Computed values

Ge6SiC (P3m1, trigonal), +1.5% biaxial strain in the (0001) plane by LDA → density of states within about 0.2 eV of the Fermi level 0.089 states/eV per atom, energy relative to the unstrained cell 5.311 meV/atom, mean in-plane stress, positive in tension 2.941 GPa
CrFe4Pd (F-43m) by r2SCAN → net moment 2.55 μB per atom
C54 titanium disilicide, -3.6% biaxial strain in the (001) plane by HSE06 → computed band gap 0.00 eV [experiment: unstrained TiSi2 (Fddd): band gap = 0 eV (a metal, no gap)]
Fe3Rh4Ge (P4/mmm), at 8 GPa by r2SCAN → lattice constant a 4.066 Å, lattice constant c 6.291 Å, density 10.41 g/cm³, mean distance to the nearest neighbour 2.555 Å, mean distance from the Rh site to its 8 nearest neighbours 2.571 Å
Ca5NbO6 (C2/m) by HLE17 → density of states within about 0.4 eV of the Fermi level 0.548 states/eV per atom
Fe3GaSn2 (P6/mmm, hexagonal) by LAK (remark: doubtful: it includes the strain energy of another functional's geometry) → energy of formation 0.15 eV per atom
CsCdClBr2 (P21/m, monoclinic) by LDA (remark: doubtful: it includes the strain energy of another functional's geometry) → energy of formation -1.53 eV per atom
V5Ni (P2/m, monoclinic), +1.5% biaxial strain in the (001) plane, other dimensions held by optB86b-vdW → density of states within about 0.2 eV of the Fermi level 1.305 states/eV per atom
Li2MgZnSb2 (P-4m2) by PET-OMat-S (machine-learned potential) → lowest optical phonon at the zone centre (negative if imaginary) 57.64 cm⁻¹, mean lattice thermal conductivity at 300 K 3.163 W/(m K), lattice thermal conductivity across the c axis at 300 K 3.288 W/(m K), lattice thermal conductivity along the c axis at 300 K 2.911 W/(m K), mean lattice thermal conductivity at 300 K with a single isotope of each element 3.214 W/(m K)
Ti2SSeTe2 (Pm, monoclinic) by r2SCAN+D3(BJ) (remark: without LO-TO splitting) → top optical phonon 344 cm⁻¹
Sr2Mn2OTe2F2 (I4/mmm, tetragonal) by vdW-DF2 → net moment 0.00 μB per atom
MoSi2-type Ti2Pd, +1.5% biaxial strain in the (110) plane by PET-MAD-S 1.6 (machine-learned potential) → energy relative to the unstrained cell 4.581 meV/atom, mean in-plane stress, positive in tension 2.966 GPa
Hf2Al (P63/mmc, hexagonal) by SevenNet-l3i5 (machine-learned potential) → volume 19.9 Å³ per atom
Mg2AlSn (I4/mmm, tetragonal) by HSE06 → energy of formation -0.04 eV per atom
Tl3TeBr (C2/m, monoclinic), -3% biaxial strain in the (100) plane by HSE06 → volume 37.5 Å³ per atom
SnPbInI7 (Cm) by PET-OMAD-S (machine-learned potential) (remark: without LO-TO splitting) → top optical phonon 172 cm⁻¹
Pt4Cu (I4/m) by MACE-MPA-0 (machine-learned potential) (remark: without LO-TO splitting) → top optical phonon 171 cm⁻¹
Sc2GeTe (P63/mmc, hexagonal) by r2SCAN → lattice constant a 4.020 Å, lattice constant c 13.38 Å, density 5.146 g/cm³, mean distance to the nearest neighbour 2.800 Å, shortest distance from Sc to another atom 2.733 Å
PdAgC2 (P63/mmc) by MACE-MPA-0 (machine-learned potential) (remark: doubtful: it relaxed to a cell whose proportions differ from the given one's by over 8%) → lowest optical phonon at the zone centre (negative if imaginary) 30.92 cm⁻¹
SrLaSbS (R3m, rhombohedral) by PBEsol → energy of formation -1.61 eV per atom
SiC3O8 (C2, monoclinic) by PBEsol → hole mass (harmonic mean over directions) 1.784 m_e, shear modulus (Hill average) 89.83 GPa, Young's modulus (Hill average) 201.5 GPa, highest zone-centre vibration of the computed cell 1229 cm⁻¹, energy of mixing from SiO2 and CO2 in the P41212 structure 31.46 meV/atom, Poisson's ratio (Hill average) 0.122
Ru2CoPtNi2Al6 (I4mm) by SCAN (remark: doubtful: it includes the strain energy of another functional's geometry) → energy of formation -0.93 eV per atom
K2Na2SeTe (P4mm) by r2SCAN → mean lattice thermal conductivity at 300 K 1.255 W/(m K), lattice thermal conductivity across the c axis at 300 K 1.443 W/(m K), lattice thermal conductivity along the c axis at 300 K 0.878 W/(m K), mean lattice thermal conductivity at 300 K with a single isotope of each element 1.260 W/(m K)
ScIr2AgB2 (Cmmm, orthorhombic) by LDA → density of states within about 0.2 eV of the Fermi level 0.469 states/eV per atom
AgAlSiO4 (I-4, tetragonal) by r2SCAN → energy of formation -2.55 eV per atom
Nb2IrPt5 (I4/mmm), -2% uniaxial strain along [100] by PBEsol (remark: without LO-TO splitting) → top optical phonon 186 cm⁻¹
B5P3Sb2 (R3m, rhombohedral) by HSE06 → computed band gap 0.69 eV
KNaIn2Si2 (P4mm, tetragonal) by PBEsol → shear modulus (Hill average) 11.74 GPa, Young's modulus (Hill average) 31.07 GPa, elastic constant C11 51.73 GPa, elastic constant C12 34.50 GPa, elastic constant C13 16.16 GPa, elastic constant C33 38.10 GPa
NSe2O (P-1, triclinic) by r2SCAN+D3(BJ) (remark: doubtful: two programs disagree under rVV10) → volume 19.4 Å³ per atom
Ge3SiO8 (Cmmm, orthorhombic) by r2SCAN → lowest optical phonon at the zone centre (negative if imaginary) 182.1 cm⁻¹, mean lattice thermal conductivity at 300 K 38.32 W/(m K), mean lattice thermal conductivity at 300 K with a single isotope of each element 40.12 W/(m K)
Ru3As7P5 (P1), +2% uniaxial strain along [010] by PBEsol → volume 17.5 Å³ per atom
MgIn2GeN4 (I-42m, tetragonal), -0.5% biaxial strain in the (100) plane by r2SCAN → energy relative to the unstrained cell 0.409 meV/atom, mean in-plane stress, positive in tension -0.969 GPa